{"formula": "cubic NiBi3", "sg": "Im-3", "xc": "r2SCAN+rVV10", "atomic volume [Å3/atom]": 27.1}
{"formula": "orthorhombic HoAsSe", "sg": "Pnma", "xc": "r2SCAN+rVV10", "atomic volume [Å3/atom]": 21.8}
{"formula": "trigonal Ag2Hf(PO4)2", "sg": "P-3", "xc": "r2SCANh", "atomic volume [Å3/atom]": 14.1}
{"formula": "Al15Sn8MoO32", "sg": "P1", "xc": "DFT (r2SCAN)", "atomic volume [Å3/atom]": 14.3}
{"formula": "monoclinic CuInTeS", "sg": "Cc", "xc": "r2SCAN+rVV10", "atomic volume [Å3/atom]": 25.0}
{"formula": "monoclinic Th3IrSe2", "sg": "C2/m", "xc": "DFT (r2SCAN)", "atomic volume [Å3/atom]": 27.5}
{"formula": "ilmenite KSbO3", "xc": "optB86b-vdW", "atomic volume [Å3/atom]": 15.6, "experimental value": "volume = 15.11 Å³/atom (diffraction)"}
{"formula": "spinel CuCr2Te4", "xc": "DFT (r2SCAN)", "atomic volume [Å3/atom]": 25.1}
{"formula": "tetragonal DyNbO4", "xc": "hybrid DFT (HSE06)", "atomic volume [Å3/atom]": 12.3}
{"formula": "triclinic Cu8Ga7MoO16", "sg": "P1", "xc": "DFT (r2SCAN)", "atomic volume [Å3/atom]": 11.8}
{"formula": "triclinic K2(NO2)(NO3)", "sg": "P1", "xc": "r2SCAN+rVV10", "atomic volume [Å3/atom]": 15.3}
{"formula": "monoclinic TlNbOI4", "sg": "C2", "xc": "optB86b-vdW", "atomic volume [Å3/atom]": 32.0}